PBEsol run on L21 InTiNi₂ finished: E_form = -0.38 eV atom⁻¹ [expt.: formation enthalpy -114 kJ/mol (298 K, direct reaction calorimetry)]
r²SCAN run on AlIrRh₃Ti in P4/mmm finished: E_form = -0.82 eV atom⁻¹
r²SCAN run on CsY3ThNi3C9 in Pmn21 finished: E_form = -0.30 eV atom⁻¹
r²SCAN+rVV10 run on Cd₁₂Ca₂Tl₇Te₉F₁₇ in P4̄m2 finished: E_form = -1.76 eV atom⁻¹
r²SCAN run on Ni3Sn-type Ni₃Zr finished: E_form = -0.44 eV atom⁻¹
r²SCAN+rVV10 run on Cd₉O₂S₇ in P4̄m2 finished: E_form = -0.86 eV atom⁻¹
r²SCAN run on W₅O₁₂ in Aem2 finished: E_form = -2.15 eV atom⁻¹
r²SCAN run on Ni₄V₅P₄ in I4/m finished: E_form = -0.81 eV atom⁻¹